Formula, Space group, Method, Result, expt.
PrB6, Pm-3m, vdW-DF3-opt2, volume 10.1 Å³ per atom, volume 10.00 Å³/atom (diffraction)
kyawthuite (BiSbO4), C2/c, RPBE, static dielectric constant 20.2, "static permittivity 19.3 (powder, microwave dielectric measurement)"